Calculations on Ru3Cu2Co2 in C2/m, monoclinic with DFT (PBEsol) yield a ΔEf of 0.23 eV per atom.
Calculations on carbon ditelluride (CTe2) in P42/mnm, tetragonal with optPBE-vdW yield an average volume per atom of 39.1 Å3/atom.
Calculations on manganese ditelluride (MnTe2) in R-3m, rhombohedral with rev-vdW-DF2 yield an average volume per atom of 25.3 Å3/atom. In experiments on MnTe2 (Pa-3), the volume is 27.89 Å³/atom (diffraction).
Calculations on V8Cr in I4/mmm, tetragonal with MACE-MPA-0 (machine-learned potential) yield a G_VRH of 41.16 GPa, a Hill Young's modulus EH of 115.7 GPa, a c11 of 314.4 GPa, a c12 of 148.7 GPa, a c13 of 149.4 GPa and a c33 of 316.0 GPa.
Calculations on Cu7Au in P-6m2, hexagonal with BLYP yield a density of states N(E) averaged over approximately EF ± 0.2 eV of 0.324 states/eV per atom.
Calculations on Mn2AlB2 MAB phase in Cmmm with DFT (PBEsol) yield an a of 2.870 Å, a b-axis lattice constant of 11.00 Å, a unit-cell parameter c of 2.798 Å, a mass per unit volume of 5.960 g/cm^3, a nearest-neighbor distance averaged over all atoms of 1.991 Å and a minimum distance from Al to its nearest neighbors of 2.261 Å. Measurements on Mn2AlB2 (Cmmm) find a = 2.918, b = 11.038, c = 2.893 Å (orthorhombic Fe2AlB2-type MAB phase, single crystal, on the paper's own axes).
Calculations on Li5PS in P4/mmm, tetragonal with MACE-MPA-0 (machine-learned potential) (remark: without LO-TO splitting) yield a highest-frequency Γ mode without LO–TO splitting of 437 1/cm.
Calculations on Fe3SnTe2 in P63/mmc, hexagonal with HSE06 hybrid DFT yield a net magnetization of 1.43 μB per atom.
Calculations on LaLuAl2O6 in P4/mmm, tetragonal with OFR2 yield a CBM effective mass of 0.50 m_0.
Calculations on Li2AgAsI6 in R-3, rhombohedral (P = 6 GPa) with TASK yield a computed minimum vertical band gap of 2.512 eV.
Calculations on Sn4GeSi3 in Cm, monoclinic ((001) plane strained biaxially by +1.6%) with DFT-LDA yield a computed Eg of 0.00 eV.
Calculations on Ti4C3O in Cmmm, orthorhombic with AM05 (remark: doubtful: it includes the strain energy of another functional's geometry) yield a ΔEf of -1.46 eV per atom.
Calculations on Y4Co2InGa3 in Cm, monoclinic with r2SCAN meta-GGA yield a mass per unit volume of 6.292 g/cm^3, a nearest-neighbor distance averaged over all atoms of 2.654 Å, a cell angle beta (conventional cell) of 114.6 deg and a minimum distance from Co to its nearest neighbors of 2.403 Å.
Calculations on UCuP2 in I4/mmm, tetragonal ((001) plane strained biaxially by +4.5%, remaining dimensions unchanged) with AM05 yield a net magnetization of 0.42 μB per atom. In the lab, UCuP2 (I4/mmm) shows a net moment of 0.245 μB/atom (by magnetic measurements, on a single crystal).
Calculations on Tl2AsGeH in P21/m with sX-LDA yield a computed Eg of 0.00 eV.
With r2SCAN meta-GGA, we obtain for MgZnPt6 in Fm-3m, cubic ((111) plane strained biaxially by -2.4%) an average volume per atom of 14.5 Å3/atom.